crystal; space group; system; functional; remark; result; measured
Nb₄ZnSi; P4/mcc, #124; neutral vacancy on the Nb sublattice (V(Nb)), periodic cell with 24 atoms; SOGGA; -; density of states within about 0.4 eV of the Fermi level 0.762 states/eV per atom; -
V₃Mo₅N₈; P6̄m2, #187; substitutional In on the Mo site (In(Mo)) (site 1 of 3), x_In = 6.67%; DFT-r2SCAN; -; density of states within about 0.4 eV of the Fermi level 0.406 states/eV per atom; -
IrRh4Cu2; Imm2; -; DFT-PBEsol; -; density of states within about 0.4 eV of the Fermi level 1.192 states/eV per atom; -
La₂NiZnO₆; C2/m, #12; neutral interstitial H atom (Hᵢ), periodic cell with 40 atoms; DFT-r2SCAN; -; "net spin moment of the cell 1 μB; largest spin moment on one atom 0.831 μB"; -
o-hafnium(IV) oxide(110); Pca2₁, #29; film thickness 7.2 Å; HLE16; -; electron affinity 3.20 eV; HfO2 (phase not stated): electron affinity 2.7 eV
Ga₂Al₅GeSb₈; C2, #5; far configuration; r2SCAN+D3(BJ)-ATM; doubtful; interaction energy of the pair (negative for attraction) -0.059 eV; -
KTaO3; C2/m; -; DFT (LDA); -; "theoretical widest gap near the Fermi level 3.547 eV; theoretical gap between filled and empty levels 3.547 eV"; KTaO3 (Pm-3m): band gap 3.5 eV (powder, diffuse reflectance)
AgCuIn₂Te₄(100); I4̄2m, #121; film thickness 6.3 Å; DFT-r2SCAN; -; surface energy 0.65 J/m²; -